First-principles data

At the GLLB-SC level, Al2Mg2Se5 (space group P-3m1, no. 164) shows an electron effective mass m* of 0.23 m_e. At the rev-vdW-DF2 level, Ga2IBr (space group C2/m) shows an electron effective mass m* of 0.11 m_e. At the DFT-LDA level, a sheet of AgAs2BiSe6 shows an electron effective mass m* of 0.10 m_e. According to HISS+SOC, Bi2O2Se (space group I4/mmm) (+1.5% shear strain between [001] and [100]) has an electron effective mass m* of 0.21 m_e. Experimentally, unstrained Bi2O2Se (tetragonal anti-ThCr2Si2 type, I4/mmm) has an electron mass of 0.17 m_e (single crystal, in the basal plane, Shubnikov-de Haas). At the DFT-LDA level, AlAuGeSe4 (space group I-4, no. 82) shows an electron effective mass m* of 0.10 m_e. At the DFT-LDA level, PbSrCl6 (space group R-3m, no. 166) (with the lattice vectors of SrPtCl6) shows an electron effective mass m* of 0.18 m_e. At the r2SCAN+D3(BJ) level, CS2 (space group Cmce, no. 64) (at 0.5 GPa) (remark: doubtful) shows an electron effective mass m* of 0.94 m_e. According to PBEsol+D3(BJ), O (space group C2/m, no. 12) (at 1.5 GPa) (remark: doubtful) has an electron effective mass m* of 1.39 m_e. According to r²SCAN, MgPbAsO4F (space group C2/c, no. 15) has an electron effective mass m* of 0.97 m_e. According to rVV10, C4H5N3O2 (space group P1, no. 1) (at 2 GPa) (remark: doubtful) has an electron effective mass m* of 2.93 m_e. At the r2SCAN+D3(BJ) level, C18H16Cl2N4Pd (space group P-1, no. 2) (at 2 GPa) (remark: doubtful) shows an electron effective mass m* of 8.43 m_e. According to optPBE-vdW, C14H4Cl6N4 (space group P-1, no. 2) (remark: doubtful) has an electron effective mass m* of 4.67 m_e.